First-principles data

| crystal | symmetry | functional | remark | cell volume per atom [Å^3/atom] | experimental value |
|---|---|---|---|---|---|
| Al1 Ga1 In2 Sb4 | Cm | GGA-PBE | - | 33.3 | - |
| Al1 O6 Pr2 Ti1 | R$\bar{3}$ | MACE-MPA-0 (machine-learned potential) | - | 11.6 | - |
| VPtNi | Imm2 | GGA-PBE | - | 13.1 | - |
| N1 Ru1 W1 | P4/nmm | MACE-MPA-0 (machine-learned potential) | - | 11.5 | - |
| Li4 O1 S3 | P3m1 | MACE-MPA-0 (machine-learned potential) | - | 14.5 | - |
| Ge1 Pt2 Si1 | Pmma | GGA-PBEsol | - | 15.1 | - |
| CrMo3C2N2 | P-3m1 | GGA-PBEsol | doubtful | 9.5 | - |
| Al1 Ti1 | P4/nmm | r²SCAN | - | 16.3 | - |
| Cd1 O2 Zn1 | R3m | MACE-MPA-0+D3(BJ) (machine-learned potential) | - | 14.2 | - |
| Mo1 Nb1 S6 W1 | P1 | GFN1-xTB (tight binding) | - | 16.7 | - |
| N2 Nb1 Ta1 | Amm2 | SevenNet-0 (machine-learned potential) | - | 11.0 | - |
| Ti1 Zr1 | C2/m | GGA-PBE | - | 20.4 | - |
| Ge1 P1 | C2/m | PET-OMat-S+D3(BJ) (machine-learned potential) | - | 19.5 | volume 20.75 Å³/atom (90 K, diffraction) |
| As1 Cu2 | P4/nmm | GGA-PBEsol | - | 13.7 | volume 14.21 Å³/atom (diffraction) |
| In3PAs2 | P3m1 | GGA-PBEsol | - | 27.2 | - |
| In2 Se1 Te1 | Cm | PET-MAD-S 1.6+D3(BJ) (machine-learned potential) | - | 32.5 | - |
| C1 In2 S1 | R3m | revPBE+D3(BJ) | - | 20.8 | - |
| Co1 Cu1 | P2/m | MEAM (force field) | - | 11.6 | - |
| Br2 Cl6 Li6 V1 | Fm$\bar{3}$m | r²SCAN | - | 18.9 | - |
| Ge1 O8 Si1 Zr2 | I$\bar{4}$ | GGA-PBEsol | - | 10.1 | - |
| Ba1 Ca1 Hf1 O6 Sn1 | I$\bar{4}$ | GGA-PBE | - | 13.9 | - |
| Ce1 O8 Zr3 | Pm$\bar{3}$m | GGA-PBE | - | 11.8 | - |
| Ca3CoTiO6 | R-3c | rigid-ion Morse (force field) | - | 12.2 | - |
| Fe1 Ni1 P4 | P2/m | PET-OMat-S (machine-learned potential) | - | 13.1 | - |